Mg₂TiSiO₆ (R3); PBEsol; mh* (harmonic average over directions): 1.645 m₀
Nb₅Si₃ (P6₃/mcm), -1% isotropic strain within the (112̄0) plane; PBEsol; theoretical bandgap: 0.0 eV [experiment: unstrained Nb5Si3 (I4/mcm): band gap 0 eV (metallic, no gap)]
La₃Ir₂ (R3̄); BLYP; volume: 28 Å3/atom
GePb₂C₂Sn (Imm2); WC; electronic DOS in a window of about ±0.2 eV centered on the Fermi energy: 0.105 states/eV per atom
K₂CoNiF₆ (P4/mmm); PBEsol (remark: doubtful: a missing or small moment may come from starting with too little spin, or none); ΔEf: -2.1 eV per atom
rock-salt LiCl (Fm-3m); PBEsol; volume: 16 Å3/atom [experiment: volume 17.00 Å³/atom (diffraction)]
GeV2C2Sn (P3m1); PBE; ΔEf: 0.5 eV per atom
Pt8GeSi3 (P2/m), -0.5% biaxial strain in the (001) plane; LDA; electronic DOS in a window of about ±0.4 eV centered on the Fermi energy: 0.257 states/eV per atom
Co5Pt2Cu (P3m1), +0.5% biaxial strain in the (0001) plane; PBEsol; theoretical bandgap: 0.0 eV
WSeTe (P3̄m1); rVV10; K0: 46 GPa
Ir₂Pd₂GeSi (P3m1), +1.5% isotropic strain within the (101̄0) plane; MACE-MPA-0 (machine-learned potential); volume: 15 Å3/atom
TaNbO₅ (Pm); PBEsol; d_min(Ta–first shell): 1.927 Å; maximum first-shell Ta–neighbour separation r_max: 2.160 Å
ScCu₂InO₄ (C2/m), -4.5% (010) biaxial strain, out-of-plane dimension fixed; PBEsol (remark: doubtful); mh* (harmonic average over directions): 2.017 m₀
FePtNi₂ (Pmma), uniaxially strained by +2.4% along [100], zero transverse strain; PBEsol; electronic DOS in a window of about ±0.2 eV centered on the Fermi energy: 0.799 states/eV per atom; spin polarisation in the vicinity of the Fermi level: -56.58 %; maximum spin magnetic moment on a single atom: 3.002 μB; strain energy: 7.636 meV atom⁻¹; uniaxial stress σ (positive in tension): 8.529 GPa
YScInN₃ (P3m1); MACE-MPA-0 (machine-learned potential); shear modulus (VRH average): 98.33 GPa; Young's modulus (Voigt–Reuss–Hill average): 244.5 GPa; elastic stiffness c11: 331.8 GPa; elastic stiffness c12: 102.4 GPa; elastic stiffness c13: 77.67 GPa; elastic stiffness c33: 262.2 GPa
SnGeSSe, sheet; AM05 (remark: doubtful); electron affinity: 3.7 eV